MACE-MPA-0 (machine-learned potential) run on MnCoNiGe [F-43m, cubic] finished: atomic volume = 12.1 Å3/atom
GGA-PBEsol run on ε-FeSi [P213], -3% uniaxial strain along [001] (remark: doubtful) finished: uniaxial tensile stress (negative in compression) = -11.69 GPa
LDA run on CoSe [P6_3/mmc, hexagonal] finished: atomic volume = 13.7 Å3/atom [experiment: volume = 15.12 Å³/atom (diffraction)]
r²SCAN run on InBi [P6_3/mmc, hexagonal] finished: average DOS within approximately ±0.2 eV of the Fermi level = 0.554 states/eV per atom, relative energy E_rel (reference: F-43m structure) = 133.1 meV per atom
rigid-ion Morse (force field) run on ordered Mg1.5Zn0.5SnO4 [R-3m, rhombohedral], uniaxial strain ∥ [0001]: -0.8% finished: atomic volume = 11.5 Å3/atom
PET-OMat-S (machine-learned potential) run on wurtzite GaSb finished: enthalpy of formation = -0.14 eV per atom [experiment: GaSb (F-43m): formation enthalpy = -41.9 kJ/mol]
GGA-PBEsol run on WReSSe3, two-dimensional crystal, +3% in-plane biaxial strain finished: mean nearest-neighbour distance = 2.447 Å, out-of-plane distance between the outermost atoms = 3.332 Å, shortest bond length from Re to its first coordination sphere = 2.361 Å, maximum distance from Re to its first-shell neighbors = 2.537 Å
PET-MAD-S 1.6 (machine-learned potential) run on Ag3Bi2PSe6 [P-3m1] finished: enthalpy of formation = -0.17 eV per atom
GGA-PBE run on SnSe2, two-dimensional crystal, +1% in-plane biaxial strain finished: calculated Eg (direct) = 1.099 eV
GGA-PBEsol run on Ba2Hf7S16 [R-3, rhombohedral] finished: atomic volume = 22.1 Å3/atom
PET-OMat-S (machine-learned potential) run on löllingite (FeAs2) finished: enthalpy of formation = -0.25 eV per atom [experiment: formation enthalpy = -44 kJ/mol, or -0.152 eV/atom (orthorhombic)]
GGA-PBEsol run on HfTaN2 [P-6m2, hexagonal], uniaxial strain ∥ [0001]: +1.5% finished: average lateral strain = -0.321 %
MACE-MPA-0 (machine-learned potential) run on SnSrZr2O6 [Amm2] (remark: without LO-TO splitting) finished: highest Γ-point phonon frequency = 726 cm⁻¹
GGA-PBE run on rock-salt BaTe [Fm-3m, cubic], uniaxial strain ∥ [001]: -1.2% finished: energy difference ΔE with respect to the unstrained lattice = 1.380 meV per atom, uniaxial tensile stress (negative in compression) = -0.839 GPa
LDA run on EuGe2 [P6/mmm], +3% biaxial strain in the (0001) plane finished: a = 4.410 Å, length of lattice vector c = 3.958 Å, density = 7.405 g/cm^3, mean nearest-neighbour distance = 2.772 Å, shortest bond length from Eu to its first coordination sphere = 3.225 Å, maximum distance from Eu to its first-shell neighbors = 3.225 Å [experiment: unstrained EuGe2 (hexagonal, EuGe2 type, P-3m1): density = 6.67 g/cm³ (pycnometry)]
HSE06 run on Ge3As4 [P6_3/m, hexagonal] finished: calculated band-gap energy = 0.00 eV
GGA-PBE run on thiospinel CoNi2S4 finished: calculated band-gap energy = 0.00 eV [experiment: band gap = 0 eV (spinel, metallic, no gap)]
r²SCAN run on Zr3N [R-3c, rhombohedral] finished: N(EF) = 0.760 states/eV per atom
MACE-MPA-0 (machine-learned potential) run on TiTaRuCo5 [Pmm2, orthorhombic], (100) plane strained biaxially by +2% finished: atomic volume = 12.6 Å3/atom
GGA-PBE run on ordered Sn0.5Ge0.25Si0.25 [Cm, monoclinic], uniaxial strain ∥ [100]: +0.8% finished: a = 22.59 Å, b = 4.315 Å, length of lattice vector c = 7.102 Å, density = 4.865 g/cm^3, mean nearest-neighbour distance = 2.558 Å, shortest bond length from Si to its first coordination sphere = 2.370 Å
GGA-PBE run on ordered LiTa0.5Nb0.5O3 [R3, rhombohedral], external pressure of 6 GPa finished: direction-averaged hole mass mh (harmonic mean) = 1.923 m_e
LDA run on SrNbO2Se [P4/mmm, tetragonal] finished: atomic volume = 16.7 Å3/atom
GGA-PBE run on HfTiN2 [P4/mmm], at 2 GPa finished: atomic volume = 10.7 Å3/atom
PET-OMat-S (machine-learned potential) run on In4Al2P3As3 [Cm, monoclinic] finished: G_Hill = 31.81 GPa, VRH Young's modulus = 81.00 GPa